## CdCl2 (cadmium chloride), two-dimensional structure, two monolayers in the same orientation, chlorine above chlorine
PBE+D3(BJ) results
lattice constant a: 3.843 Å
mean distance to the nearest neighbour: 2.654 Å
height between the outermost atoms: 9.453 Å
spacing of the two layers' centres: 6.538 Å

## MnNF (space group Cmmm)
DFT-PBEsol results
volume: 10.3 Å³/atom

## MoZr2HfC2N2 (space group Cm), superlattice period 1 + 1
DFT-PBEsol results
energy of formation: -0.81 eV/atom

## CdMgZn2Se2S2 (space group P3m1), 2 + 2 superlattice
DFT-PBEsol results
mean electron mass: 0.13 m_e

## CdPbSeS (space group R3m)
DFT-PBEsol results
calculated band gap: 0.46 eV

## AlGaAsSb (space group Pm), 2 + 2 superlattice
DFT-PBE results
volume: 26.9 Å³/atom

## cobalt nickel silicide CoNiSi2 (space group Pmm2)
PET-OMat-S (machine-learned potential) results
volume: 11.4 Å³/atom

## Cu2CeSiGe (space group I4mm)
DFT-PBEsol results
energy of formation: -0.56 eV/atom

## zinc cadmium mercury sulfide ZnCdHg2S4 (space group P3m1), superlattice period 1 + 1
DFT-PBEsol results
energy of formation: -0.45 eV/atom

## Al2In2SbAs2P (space group Pmm2), superlattice period 3 + 3
DFT-PBE results
calculated band gap: 0.23 eV

## Nb2W4IrPt intermetallic (space group Pm)
PW91 results
remark: doubtful: it includes the strain energy of another functional's geometry
energy of formation: -0.13 eV/atom

## Cs2V2I3Br3 (space group P-6m2), 1 + 1 superlattice
DFT (r2SCAN) results
energy of formation: -1.56 eV/atom

## SnSiCS, two-dimensional structure, two monolayers in the same orientation, tin above tin
MACE-MPA-0+D3(BJ) (machine-learned potential) results
binding energy of the two layers: 0.213 J/m²

## AgAuCuIn intermetallic (space group Pmm2), superlattice period 1 + 1
MACE-MPA-0 (machine-learned potential) results
volume: 17.7 Å³/atom

## HCdOCl (space group P6_3mc)
DFT-PBEsol results
remark: doubtful: it includes the strain energy of another functional's geometry
energy of formation: -1.15 eV/atom
lab value: formation enthalpy -498 kJ/mol (powder, 298 K, observed value from the National Bureau of Standards thermochemical tables)

## HfMgZn4 intermetallic (space group F-43m), superlattice period 1 + 1
DFT-PBE results
energy of formation: -0.07 eV/atom

## Nb (niobium) (space group Im-3m)
DFT-PBE results
density of states within about 0.4 eV of the Fermi level: 1.405 states/eV per atom

## lithium strontium tantalum oxide Li2SrTa2O7 (space group I4/mmm)
DFT-PBE results
energy of formation: -2.81 eV/atom

## ZrSeTe (space group C2/m)
PBE+D3(BJ) results
density: 6.194 g/cm³
mean distance to the nearest neighbour: 2.745 Å
lattice constant a: 14.19 Å
lattice constant b: 3.802 Å
lattice constant c: 6.602 Å
β of the conventional cell: 116.3 °

## SnSb2Te4, two-dimensional structure, parallel bilayer, Te-on-Sb stacking
DFT-PBE results
ionization energy: 4.69 eV

## NbVCN (space group Pm)
DFT-PBEsol results
density of states within about 0.4 eV of the Fermi level: 0.607 states/eV per atom

## AlSc2BP4 (space group Pm)
RPBE results
volume: 20.1 Å³/atom

## indium aluminum gallium oxide In2AlGaO6 (space group R3), superlattice period 2 + 2
DFT-PBE results
density: 6.352 g/cm³
mean distance to the nearest neighbour: 1.977 Å
lattice constant a: 5.264 Å
lattice constant c: 27.61 Å
mean distance from Al to its 6 nearest neighbours: 1.976 Å
mean distance from Ga to its 6 nearest neighbours: 2.040 Å

## aluminum indium gallium antimonide AlInGa2Sb4 (space group P3m1), superlattice period 1 + 1
DFT-PBEsol results
remark: doubtful
shear modulus (Hill average): 23.13 GPa
Young's modulus (Hill average): 59.98 GPa
elastic constant C11: 79.47 GPa
elastic constant C12: 40.30 GPa
elastic constant C13: 25.10 GPa
elastic constant C33: 102.5 GPa

## VTe2 (vanadium ditelluride), two-dimensional structure
PW91 results
calculated band gap: 0.00 eV

## InS (indium monosulfide), two-dimensional structure, bilayer, 180° twist, S above a hollow site
HSE03 results
ionization energy: 6.44 eV

## NbTaLiNaO6 (space group R3), superlattice period 1 + 1
SevenNet-0 (machine-learned potential) results
bulk modulus: 97 GPa

## WO3 (tungsten trioxide) (space group P4/nmm)
TASK results
calculated band gap: 1.29 eV
lab value: WO3 (monoclinic, P21/c): band gap 2.8 eV

## AgAuNi2Pd2Sn2 (space group P3m1), 1 + 1 superlattice
DFT-PBEsol results
density: 10.18 g/cm³
mean distance to the nearest neighbour: 2.504 Å
lattice constant a: 3.993 Å
lattice constant c: 10.31 Å
mean distance from Au to its 8 nearest neighbours: 2.743 Å
mean distance from Ag to its 8 nearest neighbours: 2.774 Å

## Al2SbAs (space group Pca2_1), superlattice period 2 + 2
hybrid DFT (HSE06) results
calculated band gap: 1.91 eV

## TiZrSi2N4O2 (space group P1), superlattice period 2 + 2
r2SCAN0 results
calculated band gap: 4.82 eV

## Cd4SSeTe2 (space group Pm)
DFT-PBE results
energy of formation: -0.52 eV/atom